* hexagonal LiBaSb (P63/mmc), sodium dopant on a lithium site, on 1 of 8 sublattice sites: PBEsol+D3(BJ) calculated largest energy gap near the Fermi level 0.621 eV, calculated energy gap between occupied and unoccupied states 0.621 eV
* orthorhombic SnBr2 (Pnma): LDA calculated largest energy gap near the Fermi level 2.243 eV, calculated energy gap between occupied and unoccupied states 2.243 eV [measured: band gap 3.4 eV (powder, 300 K, diffuse reflectance)]
* hexagonal beta-CuCNS, indium dopant on a copper site, on 1 of 18 sublattice sites: r2SCAN calculated largest energy gap near the Fermi level 2.144 eV, calculated energy gap between occupied and unoccupied states 2.144 eV [measured: undoped CuCNS (P63mc): band gap 3.6 eV]
* rhombohedral Mg3Pb4S3Se4 (R3m), neutral lead antisite on the magnesium site (site 3 of 3), calculated in a cell of 42 atoms: HSE06 calculated largest energy gap near the Fermi level 0.874 eV, calculated energy gap between occupied and unoccupied states 0.874 eV
* Lu2Si2O7 (P21/m): MS1 calculated largest energy gap near the Fermi level 5.581 eV, calculated energy gap between occupied and unoccupied states 5.581 eV [measured: Lu2Si2O7 (C2/m): optical gap 7.15 eV (10 K, exciton peak in synchrotron VUV luminescence excitation)]
* Ru2As3P (Pm): r2SCAN (remark: doubtful: the k-points may have missed a band edge, or a crossing of bands) calculated largest energy gap near the Fermi level 0.576 eV, calculated energy gap between occupied and unoccupied states 0.576 eV
* monoclinic CuH6N2Br (C2/c), zinc dopant on a copper site, on 1 of 4 sublattice sites: LDA calculated largest energy gap near the Fermi level 1.759 eV, calculated energy gap between occupied and unoccupied states 0.000 eV
* monoclinic Ga4Al3P3As4 (Cm), beryllium dopant on an aluminum site (next to 2 As and 2 P), on 1 of 6 sublattice sites: HSE06 calculated largest energy gap near the Fermi level 1.819 eV, calculated energy gap between occupied and unoccupied states 0.000 eV
* rhombohedral KTe3O6F (R-3), barium dopant on a potassium site, on 1 of 4 sublattice sites: PBEsol calculated largest energy gap near the Fermi level 2.914 eV, calculated energy gap between occupied and unoccupied states 0.000 eV
* orthorhombic Mg3Zn4O7 (Imm2), calcium dopant on a magnesium site (site 2 of 2), on 1 of 6 sublattice sites: r2SCAN0 calculated largest energy gap near the Fermi level 4.469 eV, calculated energy gap between occupied and unoccupied states 4.469 eV
* triclinic CsAg3F6 (P1): r2SCAN calculated largest energy gap near the Fermi level 1.879 eV, calculated energy gap between occupied and unoccupied states 0.000 eV
* Ga2S2Te (I41md), Ca substituting for Ga, 25% Ca: AM05 calculated largest energy gap near the Fermi level 1.146 eV, calculated energy gap between occupied and unoccupied states 0.220 eV
* cubic In2Si2O7 (Fd-3m), rhenium dopant on an indium site, on 1 of 8 sublattice sites: r2SCAN calculated largest energy gap near the Fermi level 2.266 eV, calculated energy gap between occupied and unoccupied states 0.404 eV
* BaCaZnS3 (Cmcm), neutral Zn vacancy, 36-atom cell: PBEsol (remark: doubtful: the moment doesn't fit the electron count, so bands are partly filled on this k-mesh) calculated largest energy gap near the Fermi level 1.962 eV, calculated energy gap between occupied and unoccupied states 0.000 eV
* monoclinic In3Ga3SeTe5 (Cm), aluminum dopant on a gallium site (site 2 of 3), on 1 of 9 sublattice sites: HSE06+D3(BJ) calculated largest energy gap near the Fermi level 1.302 eV, calculated energy gap between occupied and unoccupied states 1.302 eV
* monoclinic Cd4S3Se (Pm), neutral vacancy on the cadmium sublattice (site 4 of 4), calculated in a cell of 32 atoms: HSE06 calculated largest energy gap near the Fermi level 1.990 eV, calculated energy gap between occupied and unoccupied states 0.000 eV
* cubic MgO2 (Pa-3): mBJ calculated largest energy gap near the Fermi level 6.579 eV, calculated energy gap between occupied and unoccupied states 6.579 eV [measured: MgO2 (Pa-3): optical gap 4.41 eV (nanostructure, UV-Vis absorption)]
* monoclinic CsAlTe2 (C2), arsenic dopant on a tellurium site (4-fold site), on 1 of 16 sublattice sites: PBEsol calculated largest energy gap near the Fermi level 1.667 eV, calculated energy gap between occupied and unoccupied states 0.411 eV
* tetragonal CdAs2 (I4122), bromine dopant on an arsenic site, on 1 of 16 sublattice sites: HSE06 calculated largest energy gap near the Fermi level 0.204 eV, calculated energy gap between occupied and unoccupied states 0.000 eV [measured: undoped CdAs2 (tetragonal, I4122): band gap 1.0 eV]
* Cu3TeS3F (R3m): HSE06 calculated largest energy gap near the Fermi level 1.253 eV, calculated energy gap between occupied and unoccupied states 1.253 eV
* alpha-GeTe, sodium dopant on a germanium site, on 1 of 16 sublattice sites: PBEsol calculated largest energy gap near the Fermi level 0.496 eV, calculated energy gap between occupied and unoccupied states 0.000 eV [measured: undoped GeTe (distorted rock salt, R3m): band gap 0.6 eV]
* orthorhombic BaAu2O2 (Fddd), lanthanum dopant on a barium site, on 1 of 6 sublattice sites: HSE06 calculated largest energy gap near the Fermi level 2.036 eV, calculated energy gap between occupied and unoccupied states 0.000 eV
* BaLaCuS2Se (Cmcm): HSE06 calculated largest energy gap near the Fermi level 2.321 eV, calculated energy gap between occupied and unoccupied states 2.321 eV
* cubic Sn6SiO8 (F-43m), manganese dopant on a tin site, with 8.33% manganese: HSE06 calculated largest energy gap near the Fermi level 2.025 eV, calculated energy gap between occupied and unoccupied states 2.025 eV, net spin magnetization integrated over the cell 5 Bohr magnetons, highest spin magnetic moment among all atomic sites 4.216 Bohr magnetons
* chalcopyrite CdSnP2 (I-42d), tantalum dopant on a tin site, on 1 of 8 sublattice sites: r2SCAN calculated largest energy gap near the Fermi level 0.766 eV, calculated energy gap between occupied and unoccupied states 0.025 eV [measured: undoped CdSnP2 (I-42d): band gap 1.17 eV]
* monoclinic CdZn4Se4Te (Cm), neutral lithium interstitial defect, calculated in a cell of 30 atoms: HSE06 calculated largest energy gap near the Fermi level 0.913 eV, calculated energy gap between occupied and unoccupied states 0.000 eV
* orthorhombic MgSeO4 (Pnma): r2SCAN calculated largest energy gap near the Fermi level 4.314 eV, calculated energy gap between occupied and unoccupied states 4.314 eV
* monoclinic HfGeO4 (C2/c), rhodium dopant on a germanium site, on 1 of 4 sublattice sites: GW (G₀W₀@r2SCAN) (remark: doubtful) calculated largest energy gap near the Fermi level 1.724 eV
* YInI6, neutral vacancy on the iodine sublattice in a sheet, calculated in a cell of 32 atoms: HSE06 calculated largest energy gap near the Fermi level 1.637 eV, calculated energy gap between occupied and unoccupied states 0.851 eV, net spin magnetization integrated over the cell 1 Bohr magnetons, highest spin magnetic moment among all atomic sites 0.330 Bohr magnetons
* monoclinic Sr3WO6 (P21/c): r2SCAN calculated largest energy gap near the Fermi level 3.512 eV, calculated energy gap between occupied and unoccupied states 3.512 eV
* cubic Mg2Si, tungsten dopant on a magnesium site, on 1 of 32 sublattice sites: PBEsol calculated largest energy gap near the Fermi level 0.290 eV, calculated energy gap between occupied and unoccupied states 0.000 eV [measured: undoped Mg2Si (antifluorite, Fm-3m): band gap 0.77 eV (0 K)]
* orthorhombic Ca2SiS4 (Ama2): HSE06 calculated largest energy gap near the Fermi level 4.247 eV, calculated energy gap between occupied and unoccupied states 4.247 eV